Calculated properties

Task: estimate the MACE-MPA-0 (machine-learned potential) result for ZnSnO2 (P4mm) (remark: doubtful: it includes the strain energy of another functional's geometry).
Answer: formation enthalpy -1.24 eV atom⁻¹

Task: estimate the GGA-PBEsol result for Nb3Al5 (Pmmm).
Answer: DOS within ~0.2 eV of EF 0.518 states/eV per atom

Q: What does PET-OMat-S (machine-learned potential) give for W4Ag (I4/mmm)?
A: The GH is 74.93 GPa, the Hill-averaged Young's modulus is 201.3 GPa, the elastic modulus C11 is 319.7 GPa, the elastic modulus C12 is 177.8 GPa, the elastic modulus C13 is 189.1 GPa and the elastic modulus C33 is 220.8 GPa.

Q: What does GW (G0W0@PBE) give for ordered GeSe0.5Te0.5 (P21/m) (+3.6% shear strain between [010] and [100])?
A: The computed smallest valence-to-conduction band gap at the same k-point is 0.420 eV.

Task: estimate the SCAN result for YAl3O6 (R3) (remark: doubtful).
Answer: directional harmonic mean hole mass ⟨1/mh*⟩⁻¹ 1.097 m0

Task: estimate the HSEsol result for ordered ZnS0.8Se0.2 (I-4m2) (+2.4% biaxial strain in the (001) plane, other dimensions held).
Answer: computed bandgap energy 2.75 eV

Q: What does DFT-LDA give for ZnSc2GeO6 (P-6m2) (remark: doubtful: it includes the strain energy of another functional's geometry)?
A: The formation enthalpy is -2.90 eV atom⁻¹.

Q: What does PET-OMat-S (machine-learned potential) give for MgIn (P4/mmm) (+2% biaxial strain in the (110) plane) (remark: doubtful: it relaxed to a cell whose proportions differ from the given one's by over 8%)?
A: The mean atomic volume is 23.8 Å3/atom.
In the lab, unstrained MgIn (P4/mmm) shows a volume of 23.03 Å³/atom (diffraction).

Task: estimate the WC result for PdSb (P63/mmc) (started as wurtzite).
Answer: DOS within ~0.2 eV of EF 0.690 states/eV per atom

Q: What does GGA-PBE give for Sr2CuB2O6 (R-3m) (at 12 GPa)?
A: The net spin moment is 0.09 Bohr magnetons per atom.

Q: What does PW91 give for HfNbN2 (R-3m)?
A: The formation enthalpy is -1.62 eV atom⁻¹.

Q: What does GGA-PBEsol give for VW3 (Cmmm) (+1.6% biaxial strain in the (010) plane)?
A: The lowest zone-center optical phonon frequency (negative if imaginary) is 90.32 cm^-1.

Task: estimate the r²SCAN result for MgHfO3 (R32) (remark: doubtful: it includes the strain energy of another functional's geometry).
Answer: formation enthalpy -3.51 eV atom⁻¹

Q: What does r²SCAN give for tiemannite (HgSe) (+1.2% biaxial strain in the (001) plane)?
A: The lowest zone-center optical phonon frequency (negative if imaginary) is 110.5 cm^-1.

Task: estimate the GFN1-xTB (tight binding) result for WMoSe4 (P-6m2) (+0.8% biaxial strain in the (0001) plane).
Answer: mean atomic volume 19.6 Å3/atom

Task: estimate the GFN1-xTB (tight binding) result for hcp Rh (P63/mmc) (at 6 GPa).
Answer: lowest zone-center optical phonon frequency (negative if imaginary) 99.55 cm^-1

Task: estimate the GFN1-xTB (tight binding) result for GeSi2C2 (R3m) (at 6 GPa).
Answer: mean atomic volume 12.8 Å3/atom

Q: What does GGA-PBE give for ZnCdGe2O6 (R3)?
A: The ρ_calc is 6.265 g cm⁻³, the mean nearest-neighbour (NN) spacing is 1.953 Å and the length of lattice vector a is 5.125 Å.

Task: estimate the GFN1-xTB (tight binding) result for NbW2MoSe8 (P-6m2) (remark: doubtful: it relaxed to a cell whose proportions differ from the given one's by over 8%).
Answer: DOS within ~0.4 eV of EF 0.278 states/eV per atom, GH 26.36 GPa, Hill-averaged Young's modulus 67.57 GPa, elastic modulus C11 143.6 GPa, elastic modulus C12 27.77 GPa and elastic modulus C13 13.20 GPa

Task: estimate the GGA-PBEsol result for MnCoB2 (Pmn21) (-1% uniaxial strain along [100]).
Answer: net spin moment 0.47 Bohr magnetons per atom
Measurements on unstrained Co0.5Mn0.5B (alloy, Pnma) find a saturation moment per atom of 0.4245 μB (VSM).

Task: estimate the GGA-PBE result for Ge3Si2C (I-4m2).
Answer: formation enthalpy 0.42 eV atom⁻¹

Task: estimate the MACE-MPA-0+D3(BJ) (machine-learned potential) result for bridgmanite (MgSiO3).
Answer: formation enthalpy -2.88 eV atom⁻¹
When MgSiO3 (Pnma) is measured, the formation enthalpy is -1445.1 kJ/mol (perovskite, 298.15 K).

Q: What does PBE+D3(BJ) give for GeSi3C3Sn (P3m1)?
A: The formation enthalpy is 0.34 eV atom⁻¹.

Task: estimate the r²SCAN result for a two-dimensional crystal of ordered MoS0.5Se1.5 (+1.5% biaxial strain in its plane).
Answer: mean nearest-neighbour (NN) spacing 2.479 Å, thickness excluding van der Waals radii 3.333 Å, shortest Mo–neighbor distance in the first coordination shell 2.415 Å and maximum distance from Mo to its first-shell neighbors 2.554 Å

Task: estimate the LDA+SOC result for VAl3 (I4/mmm) (on the lattice of TiAl3).
Answer: DOS within ~0.2 eV of EF 0.251 states/eV per atom and mean magnitude of the group velocity on the Fermi surface 2.006 10⁵ m/s

Task: estimate the PET-MAD-S 1.6 (machine-learned potential) result for ZrCo6Ge6 (P6/mmm) (+3% biaxial strain in the (0001) plane).
Answer: mean atomic volume 13.5 Å3/atom
In the lab, unstrained ZrCo6Ge6 (P6/mmm) shows a volume of 13.32 Å³/atom (diffraction).

Q: What does PBE0@PBE give for a two-dimensional crystal of ordered In0.5Ga0.5O (remark: doubtful)?
A: The electron affinity (EA) is 6.03 eV.

Q: What does GGA-PBEsol give for BaPbHf2O6 (P4/mmm) (-3% biaxial strain in the (001) plane)?
A: The length of lattice vector a is 4.008 Å, the unit-cell parameter c is 8.398 Å, the ρ_calc is 9.817 g cm⁻³, the mean nearest-neighbour (NN) spacing is 2.189 Å, the shortest Hf–neighbor distance in the first coordination shell is 2.004 Å and the maximum distance from Hf to its first-shell neighbors is 2.122 Å.

Q: What does GGA-PBE give for Na2Ti2Sb2O (I4/mmm)?
A: The mean atomic volume is 20.7 Å3/atom.
Experimentally, it has a volume of 20.40 Å³/atom (diffraction).

Q: What does GGA-PBE give for Ta3Mn3Sb2 (Pmm2) (-1.2% biaxial strain in the (010) plane)?
A: The net spin moment is 0.68 Bohr magnetons per atom.

Task: estimate the GGA-PBE result for HfTi2SiO8 (C2/m) (+1% biaxial strain in the (001) plane).
Answer: length of lattice vector a 9.151 Å, b-axis lattice constant 6.046 Å, unit-cell parameter c 4.569 Å, ρ_calc 5.654 g cm⁻³, mean nearest-neighbour (NN) spacing 1.888 Å and shortest Si–neighbor distance in the first coordination shell 1.798 Å

Q: What does r²SCAN give for ordered Sc0.75Al0.25N (Pmmm) (+0.75% biaxial strain in the (100) plane)?
A: The length of lattice vector a is 3.098 Å, the b-axis lattice constant is 4.485 Å, the unit-cell parameter c is 6.259 Å, the ρ_calc is 4.161 g cm⁻³, the mean nearest-neighbour (NN) spacing is 2.172 Å and the shortest N–neighbor distance in the first coordination shell is 2.126 Å.